Calculated properties

According to HSE06@PBE, stishovite (silicon(IV) oxide) (space group P4_2/mnm) has a calculated energy gap of 7.17 eV. Experimentally, it has an optical gap of 8.75 eV (single crystal, 290 K, optical absorption threshold). At the HSE06@PBE level, the (010) surface of InGaAl2P4 (space group Cm) (4.0 Å film) shows a calculated energy gap of 2.80 eV. At the r²SCAN level, a (100) slab of yttrium tetraboride (space group P4/mbm) (thickness t = 7.0 Å) shows a calculated energy gap of 0.00 eV. Experiment gives bulk YB4 (tetragonal, P4/mbm) a band gap of 0 eV (a metal, no gap). According to SCAN, a (010) slab of dirubidium sulfide (space group Pnma) (thickness t = 7.6 Å) has a calculated energy gap of 1.78 eV. At the HSE06@PBE level, a sheet of In2O2ClBr (space group Pmm2) (1 layer) shows a calculated energy gap of 3.41 eV. According to HSE06@PBE, an atomically thin sheet of molybdomenite (lead(II) selenite) (1 monolayer) has a calculated energy gap of 4.87 eV. As measured, bulk PbSeO3 (P21/m) has a band gap of 3.17 eV. According to GGA-PBEsol, a (100) slab of In2AlAs3 (space group I-4m2) (thickness t = 8.4 Å) has a calculated energy gap of 0.98 eV. At the GGA-PBE level, a (100) slab of MgZnO2 (space group C2/m) (thickness t = 6.4 Å) shows a calculated energy gap of 2.07 eV. Experiment gives Mg0.5Zn0.5O (alloy) a band gap of 4.5 eV (film, metastable solid solution). According to WC, InPb (space group C2/m) has a calculated energy gap of 0.00 eV. Measurements on InPb (phase not stated) find a band gap of 0 eV (a metal, no gap). At the SCAN level, a (010) slab of orthorhombic silver indium disulfide (thickness t = 8.2 Å) shows a calculated energy gap of 1.61 eV. When bulk AgInS2 (Pna21) is measured, the band gap is 1.98 eV (300 K, polarized electroreflectance). At the revPBE level, a (0001) slab of C40 tantalum disilicide (thickness t = 10.9 Å) shows a calculated energy gap of 0.00 eV. As measured, bulk TaSi2 (P6422) has a band gap of 0 eV (a metal, no gap). According to r2SCAN+D3(BJ), a sheet of CdCl2 (space group R-3m) (2 layers) has a calculated energy gap of 4.38 eV. As measured, bulk CdCl2 (R-3m) has a band gap of 6.4 eV (single crystal, near-normal-incidence reflectance). At the DFT-LDA level, the (010) surface of HfZrSi2 (space group Pmc21) (10.5 Å film) shows a calculated energy gap of 0.00 eV. According to HSE06+D3(BJ), a (11-20) slab of Ga5PAs4 (space group R3m) (thickness t = 8.1 Å) has a calculated energy gap of 1.74 eV. Experiment gives bulk GaP0.2As0.8 (alloy, F-43m) a band gap of 1.65 eV (300 K, direct, electroreflectance). At the SCAN level, Ta2O5 (space group Cmmm) shows a calculated energy gap of 2.61 eV. Measurements on Ta2O5 (phase not stated) find a band gap of 3.9 eV. According to TPSS, an atomically thin sheet of 1T-stannic sulfide (N = 2 layers) has a calculated energy gap of 1.61 eV. Measurements on SnS2 (P-3m1) find a band gap of 2.27 eV (monolayer). At the PBE+D3(BJ) level, BiSbTe2Se (space group R3m) shows a calculated energy gap of 0.22 eV. According to MS2, MgZnSn2O6 (space group R3) has a calculated energy gap of 2.04 eV. At the HSE level, the (11-20) surface of GaAlNP (space group P3m1) (3.5 Å film) shows a calculated energy gap of 3.33 eV. At the r²SCAN level, a (010) slab of PtPdGe2 (space group Pmn2_1) (thickness t = 11.4 Å) shows a calculated energy gap of 0.00 eV. At the HSE06@PBE level, an atomically thin sheet of W2SSe3 (space group Pmn2_1) (N = 3 layers) shows a calculated energy gap of 1.45 eV. At the GGA-PBEsol level, a slab cut parallel to the (11-20) plane of CoPd (~8 Å thick, outermost Pd replaced by Cu) shows a calculated energy gap of 0.00 eV. According to r²SCAN, a (010) slab of FeNiB2 (space group P2_1/m) (thickness t = 6.0 Å) (remark: doubtful) has a calculated energy gap of 0.00 eV. According to DFT-LDA, a (001) slab of GeSi2 (space group C2/m) (H-passivated thin film, t = 4.5 Å) has a calculated energy gap of 1.74 eV.